Computed values

Q: What does BLYP give for ZrPd (Cmcm)?
A: The formation enthalpy is -0.71 eV per atom.
Experimentally, ZrPd (Cm) has a formation enthalpy of -122.6 kJ/mol (high-temperature mixing calorimetry at 1400 K).